First-principles data

Calculations on tetragonal CsRb₂TeH (space group P4/mmm, No. 123) with PET-OMat-S (machine-learned potential) yield a formation energy of -0.66 eV/atom. Calculations on rock-salt BaO (space group Fm-3m) (-0.5% biaxial strain in the (001) plane) with rigid-ion Morse (force field) yield an energy relative to the unstrained cell of 0.499 meV/atom and a mean in-plane stress, positive in tension of -0.780 GPa. Calculations on monoclinic Ti₃ZrSi₄ (space group Cm, No. 8) with r2SCAN yield a shortest distance from Zr to its first shell of neighbours of 2.621 Å and a longest distance from Zr to its first shell of neighbours of 2.875 Å. With r²SCAN+SOC, we obtain for tetragonal Au₂RuCo (space group I-4m2, No. 119) (lattice parameters set to RuRhAu₂ values) a density of states within about 0.2 eV of the Fermi level of 0.677 states/eV per atom, a largest spin moment on one atom of 2.177 μB and a largest orbital moment on one atom, in size of 0.070 μB. Calculations on WSnO4 (space group Pnna) (+0.75% biaxial strain in the (100) plane) with PBEsol (remark: without LO-TO splitting) yield a highest zone-center phonon frequency of 951 cm-1. In experiments on unstrained WSnO4 (Pnna), the highest zone-centre phonon is 778 cm⁻¹ (powder, micro-Raman spectroscopy). Calculations on monoclinic Rb₂SeBr₄I₂ (space group C2/m, No. 12) with r2SCAN (remark: without LO-TO splitting) yield a highest zone-center phonon frequency of 206 cm-1. Calculations on B4Se4Cl3F (space group Amm2) with SevenNet-l3i5+D3(BJ) (machine-learned potential) yield a highest zone-centre vibration of the computed cell of 1209 cm⁻¹. Calculations on orthorhombic Li₄Na₂PSb (space group Pmm2, No. 25) with PBEsol yield a mean electron effective mass of 0.29 m_e.